Simulation summary

Experiment gives unstrained TeO2 (alpha-TeO2 (paratellurite), P41212) a smallest direct gap of 3.79 eV (powder, diffuse reflectance spectroscopy). Within N12, gamma-TeO2 (P212121) (+1.5% shear strain between [010] and [001]) is found to have a calculated smallest direct gap of 3.321 eV. Mo3 S3 Se1 Te2 (Cm) was studied in rVV10, where its calculated band gap equals 0.61 eV. Ag2 Au2 Cs1 P2 Rb1 (C2) was studied in r²SCAN+D3(BJ)-ATM (remark: doubtful), where its static permittivity equals 12.9. Al1 Cu2 La1 Mg1 (I-4m2) was studied in r2SCAN, where its energy of formation equals -0.25 eV per atom. Within PET-OMat-S+D3(BJ) (machine-learned potential), Mg2PN3 (Cmc21) is found to have an energy of formation of -1.12 eV per atom. Within r²SCAN+D3(BJ), Ge2 S1 Te3 (Cm) (remark: without LO-TO splitting) is found to have a top optical phonon of 383 cm⁻¹. Ag1 Ca1 H6 Rh1 (F-43m) (uniaxial strain ∥ [001]: -0.75%) was studied in r2SCAN, where its volume equals 9.5 Å³ per atom. K3 Mo1 Na1 O8 W1 (P3m1) was studied in SOGGA, where its volume equals 17.1 Å³ per atom.